Computed values

ZnBaOS (Cmcm, No. 63)
functional: PBEsol
average volume per atom: 18.9 Å^3/atom
experiment: volume = 19.47 Å³/atom (240 K, diffraction)

cubic CaF2
functional: PET-MAD-S 1.6 (machine-learned potential)
average volume per atom: 13.5 Å^3/atom
experiment: volume = 13.59 Å³/atom (diffraction)

InAl3Ga2P4As2 (Cm, No. 8)
functional: PBEsol
average volume per atom: 21.9 Å^3/atom

LaCuSb2 (P4/nmm)
functional: PET-MAD-S 1.6 (machine-learned potential)
average volume per atom: 25.0 Å^3/atom

Mg2CdZnS4 (Pm)
functional: PET-MAD-S 1.6 (machine-learned potential)
average volume per atom: 22.5 Å^3/atom

Al2Ga2InSb5 (R3m, No. 160)
functional: PBE
average volume per atom: 31.4 Å^3/atom

Al2Ga2As3P (Fmm2, No. 42)
functional: GFN1-xTB (tight binding)
average volume per atom: 22.5 Å^3/atom

PtPd3Ge2Si2 (Pm, No. 6)
functional: PET-OMat-S (machine-learned potential)
average volume per atom: 15.9 Å^3/atom

NiPtGe2 (Pmc21, No. 26)
functional: PBEsol
average volume per atom: 14.6 Å^3/atom

Al2Ga2AsP3 (Pm, No. 6)
functional: MACE-MPA-0 (machine-learned potential)
average volume per atom: 21.5 Å^3/atom

Sn6Mn6Mg (P6/mmm, No. 191)
functional: PBEsol
average volume per atom: 16.8 Å^3/atom

Nb3WTa2C3N3 (P31m, No. 157)
functional: PET-OMat-S (machine-learned potential)
average volume per atom: 10.9 Å^3/atom

In2CTe (R3m, No. 160)
functional: PBE
average volume per atom: 25.4 Å^3/atom

GeSiO4 (C2221, No. 20)
functional: MACE-MPA-0 (machine-learned potential)
average volume per atom: 15.7 Å^3/atom

antiperovskite PbSr3O
functional: LAK
average volume per atom: 28.7 Å^3/atom
experiment: volume = 27.32 Å³/atom (diffraction)

In4SbP3 (P-43m, No. 215)
functional: PBEsol+D3(BJ)-ATM
average volume per atom: 26.8 Å^3/atom

HfSiO4 (I41/amd, No. 141)
functional: PBEsol
remark: doubtful
average volume per atom: 10.7 Å^3/atom
experiment: volume = 10.73 Å³/atom (diffraction)

PdS (P42/mmc, No. 131)
functional: PET-OMat-S (machine-learned potential)
average volume per atom: 19.3 Å^3/atom
experiment: PdS (P42/m): volume = 17.07 Å³/atom (diffraction)

Co2PtAl (Pmmm)
functional: PET-OMat-S (machine-learned potential)
average volume per atom: 12.8 Å^3/atom

GeSi2O6 (C2)
functional: MACE-MPA-0 (machine-learned potential)
average volume per atom: 13.6 Å^3/atom

InAl3Sb4 (P-43m, No. 215)
functional: MACE-MPA-0 (machine-learned potential)
average volume per atom: 31.3 Å^3/atom

SnIn (Pm-3m, No. 221)
functional: PET-MAD-S 1.6 (machine-learned potential)
average volume per atom: 26.4 Å^3/atom

Sn4NiCo2Au (P2/m, No. 10)
functional: PBEsol
average volume per atom: 17.8 Å^3/atom

SnSi2O6 (C2, No. 5)
functional: rigid-ion Morse (force field)
remark: doubtful: it relaxed to a cell whose proportions differ from the given one's by over 8%
average volume per atom: 14.8 Å^3/atom

Cd2ZnCuGe2O8 (Pm)
functional: MACE-MPA-0 (machine-learned potential)
average volume per atom: 11.5 Å^3/atom

Mg3ZnGe4Te12 (Pm)
functional: PET-OMAD-S (machine-learned potential)
average volume per atom: 28.7 Å^3/atom

NiCoV6 (Pm-3, No. 200)
functional: AM05
average volume per atom: 12.2 Å^3/atom

beta-SiC
functional: PBEsol
average volume per atom: 10.4 Å^3/atom
experiment: volume = 10.35 Å³/atom (diffraction)

Ga2AlIn5P3Sb5 (Pm, No. 6)
functional: r²SCAN
average volume per atom: 29.1 Å^3/atom

SnZr2GeO8 (I-42m, No. 121)
functional: rigid-ion Morse (force field)
average volume per atom: 11.0 Å^3/atom

Zn12V2TiHf (I4/mmm, No. 139)
functional: PET-MAD-S 1.6 (machine-learned potential)
average volume per atom: 14.3 Å^3/atom

SnZn3MgSiO8 (R3m, No. 160)
functional: PBEsol
average volume per atom: 10.6 Å^3/atom